PBE run on cubic PtNiSi (F-43m, no. 216), (110) surface, 7.8 Å thick film finished: vacuum work function = 4.96 eV
PBEsol run on orthorhombic Li2PNO2 (Cmc21, no. 36), tin at the phosphorus position, 1 out of 6 finished: ΔE_sub = 6.35 eV
PET-OMat-S (machine-learned potential) run on orthorhombic Pt3Si2 (Cmcm, no. 63) finished: enthalpy of formation = -0.67 eV atom⁻¹
PBEsol run on cubic AlN (Fm-3m, no. 225), (001) surface, 18.2 Å thick film finished: calculated lowest direct band-gap energy E_dir = 3.426 eV; vs measured: AlN (F-43m): smallest direct gap = 5.93 eV (film, spectroscopic ellipsometry)